| Crystal | Symmetry | System | Theory | Remark | Result | experiment |
|---|---|---|---|---|---|---|
| TeO2(010) | C2/c | terminated by Te over 2 O, from the bulk band edges | HSE | - | E_vac − E_CBM 2.04 eV | - |
| c-In2O3 | - | Mo–vacancy defect pair (Mo_In–V_In) | HSE | - | complex binding energy (> 0 is attractive) for Mo_In (q = +1) + V_In (q = -1) ⇌ (Mo_In-V_In) (q = 0) 3.66 eV | - |
| Ti3Rh2In3 | P-62m | Nb in dilute solid solution | r²SCAN | it replaces Ti; with a chemical potential of -0.44 eV for the replaced atom | dissolution energy from the elemental solute 0.39 eV | - |
| rhombohedral LaAlO3 | - | F–vacancy defect pair (F_O–V_Al) | PBE0 | the host may rearrange around F_O–v_Al(+2); the host may rearrange around v_Al(+1) | complex binding energy (> 0 is attractive) for F_O (q = +1) + V_Al (q = +1) ⇌ (F_O-V_Al) (q = +2) 0.83 eV | - |
| KV4O8(100) | I4/m | terminated by half a layer of K over O | r²SCAN | - | γ_surf 0.55 J/m^2 | - |
| YWB4 | Pbam | neutral Y vacancy (V_Y), Y-rich | r²SCAN | - | formation energy 5.89 eV | - |
| NdRhIn5 | P4/mmm | neutral In vacancy (V_In), site 1c at 0.5 0.5 0, In-rich | r²SCAN | - | defect formation energy without geometry optimisation 1.28 eV; net magnetic moment change without the 4f contribution 0.0 Bohr magnetons | - |
| NaLaNiWO6 | P21/m | (001) surface, ending in half a plane of Na2O2 over WO2, from the bulk band edges | r²SCAN+U | - | E_vac − E_CBM 1.89 eV | - |
| monoclinic Bi4Ti3O12 | - | Ti self-interstitial (Ti_i) | HSE | - | transition level ε(4+/2+) measured from the VBM 2.86 eV; transition level ε(4+/2+) measured down from the CBM 0.97 eV | - |
| Ruddlesden–Popper Sr3Ti2O7 | I4/mmm | Li on Sr's site, site 4e at 0 0 0.18, in the growth that favours it most | r²SCAN with HSE06 band edges | further charges may be stable | defect formation energy of the +2 charge state for EF at the valence band edge 0.20 eV; defect formation energy of the +1 charge state for EF at the valence band edge 1.17 eV; defect formation energy of the -1 charge state for EF at the valence band edge 2.98 eV | - |
| Ge2SbS3 | P21/m | (001) surface, ending in S over Sb | r²SCAN+rVV10 | - | workfunction 4.75 eV | - |
| TeSO5(010) | P-1 | terminated by half a layer of O over half a layer of O, half a layer of O and O, from the bulk band edges | HSE | - | E_vac − E_CBM 4.32 eV | - |
| ErMoO4F | P2_1/c | S dopant on a F site (S_F) | HSE | further charges may be stable; 4f levels left out | transition level ε(3+/1+) measured from the VBM 2.50 eV; transition level ε(3+/1+) measured down from the CBM 2.74 eV; transition level ε(1+/1−) measured from the VBM 3.23 eV; transition level ε(1+/1−) measured down from the CBM 2.00 eV | - |
| monoclinic SiAs | C2/m | C on As's site, site 4i at 0.33 0 0.33 | HSE | - | transition level ε(0/1−) measured from the VBM 0.42 eV; transition level ε(0/1−) measured down from the CBM 1.10 eV | - |
| cinnabar-type HgTe | - | H at an interstitial site (H_i) | HSE | - | transition level ε(1+/0) measured from the VBM 0.95 eV; transition level ε(1+/0) measured down from the CBM 0.00 eV | - |
| CsSO3F(010) | P2_1/c | terminated by half a layer of O over S, Cs, OF, OF, Cs, S and 4 O | r²SCAN | - | filled surface-state position with respect to the VB maximum 0.54 eV; half the trace of the surface stress tensor (tensile positive) 0.2 N/m | - |
| Ba2SrO3 | Immm | (001) surface, ending in half a plane of SrO over O | r²SCAN | - | γ_surf 0.82 J/m^2 | - |
| Sc5Sn3Si(0001) | P6_3/mcm | terminated by half a layer of Sc2Si over Sc3Sn3 | r²SCAN | - | outward relaxation of surface Sc atoms relative to the slab center -0.13 Å; outward relaxation of surface Si atoms relative to the slab center -0.37 Å | - |
| Mg4TiN4 | P-1 | Nb on Ti's site | DD-RSH-CAM | further charges may be stable | transition level ε(1+/0) measured from the VBM 3.21 eV; transition level ε(1+/0) measured down from the CBM 0.04 eV | - |
| α-SnSe(100) | - | terminated by Sn over Se, from the bulk band edges | r²SCAN+rVV10 | - | E_vac − E_CBM 3.76 eV | electron affinity = 4.03 eV (orthorhombic (GeS-type, Pnma), (100) face, photoemission plus optical absorption) |
| LiYbO2(101) | I4_1/amd | terminated by Li2O2 over Yb2O, from the bulk band edges | r²SCAN | - | ionization potential (IP) 4.77 eV | - |
| Rb2LiNbS4(001) | P-1 | terminated by Rb over S, from the bulk band edges | HSE | - | ionization potential (IP) 4.99 eV | - |
| PdSn3(001) | Cmce | terminated by half a layer of Pd over 3 Sn | r²SCAN | - | half the trace of the surface stress tensor (tensile positive) 0.5 N/m | - |
| CeOs4B4(100) | P4_2/n | terminated by half a layer of Ce over Os | r²SCAN | - | γ_surf 2.52 J/m^2 | - |
| AlSiP3 | Pnma | P vacancy (V_P), site 8d at 0.11 0.06 0.61, in the growth that favours it most | r²SCAN with HSE06 band edges | - | defect formation energy of the +1 charge state for EF at the valence band edge 1.80 eV; defect formation energy of the 0 charge state for EF at the valence band edge 2.34 eV; defect formation energy of the -1 charge state for EF at the valence band edge 3.26 eV | - |
| rutile IrO2 | - | Al in dilute solid solution | r²SCAN | it replaces Ir; with a chemical potential of -0.65 eV for the replaced atom | dissolution energy from the elemental solute -6.28 eV | - |
| Ca4Bi1.467P0.533O | I4/mmm | statistically disordered mixed crystal | r²SCAN+rVV10 | - | average Ca–Bi nearest-neighbor distance 3.30 Å; average Ca–P nearest-neighbor distance 3.16 Å | - |
| tetragonal BaTiO3 | P4mm | Fe on Ti's site, in the growth that favours it most | r²SCAN with HSE06 band edges | further charges may be stable; By its imaginary polar vibration the perfect crystal would distort at 0 K, and these numbers are for the undistorted form | defect formation energy of the +1 charge state for EF at the valence band edge -0.44 eV; defect formation energy of the -1 charge state for EF at the valence band edge 1.82 eV; defect formation energy of the -2 charge state for EF at the valence band edge 4.58 eV | - |
| Ti2WO6 | C2/m | neutral O vacancy (V_O), site 8j at 0.17 0.17 0.76, O-rich | r²SCAN+U | - | formation energy 5.55 eV | - |
| WMoSe4 | P-6m2 | Se on W's site, in the growth that favours it most | r²SCAN+rVV10 with HSE06 band edges | further charges may be stable | defect formation energy of the +2 charge state for EF at the valence band edge 3.38 eV; defect formation energy of the +1 charge state for EF at the valence band edge 3.08 eV; defect formation energy of the 0 charge state for EF at the valence band edge 3.00 eV; defect formation energy of the -1 charge state for EF at the valence band edge 3.88 eV; defect formation energy of the -2 charge state for EF at the valence band edge 5.64 eV | - |
| Hf0.024Ge0.976O2 | P4_2/mnm | statistically disordered mixed crystal | r²SCAN | - | average Ge–O nearest-neighbor distance 1.89 Å; average Hf–O nearest-neighbor distance 2.03 Å | - |
| α-Hf | - | Bi in dilute solid solution | r²SCAN | it replaces Hf | dissolution energy from the elemental solute -0.06 eV; enthalpy of solution at saturation 0.58 eV; volume change of the host lattice 1.2 Å³ per solute atom | - |